WC gives AgCuS in Cmcm (-2% biaxial strain parallel to (001)) (remark: doubtful: the gap is so narrow that the bands may be crossed or inverted) a calculated E_gap of 0.1 eV. In experiments on unstrained AgCuS (room-temperature orthorhombic (beta), Cmc21), the band gap is 1.25 eV (powder, 300 K, diffuse reflectance).
AM05 predicts that Sn3SiC2 in P1 (external pressure of 5 GPa) has a calculated E_gap of 0.0 eV.
HSE gives Nb2RuIrO8 in Imm2 (+1.5% equibiaxial strain in (001), other strain components zero) a calculated E_gap of 1.4 eV.
HSE predicts that UNiGa in P-62m (remark: doubtful: it relaxed to a cell whose proportions differ from the given one's by over 8%) has a calculated E_gap of 0.0 eV. Experimentally, it has a band gap of 0 eV (a metal, no gap).
HSE predicts that C10H14N4NiO10 in P-1 (external pressure of 6 GPa) has a calculated E_gap of 3.7 eV.
PBEsol+DMFT predicts that Mn4Ni5 in I4/mmm (remark: not the ground state) has a calculated E_gap of 0.0 eV.
HSE gives stannite Cu2ZnGeSe4 in I-42m (+2% biaxial strain parallel to (100)) a calculated E_gap of 0.8 eV. Experimentally, unstrained Cu2ZnGeSe4 (phase not stated) has a band gap of 1.6 eV (direct).
N12-SX predicts that C13H6Cl2N3O2 in P21/c (-4.5% biaxial strain parallel to (001)) has a calculated E_gap of 1.2 eV.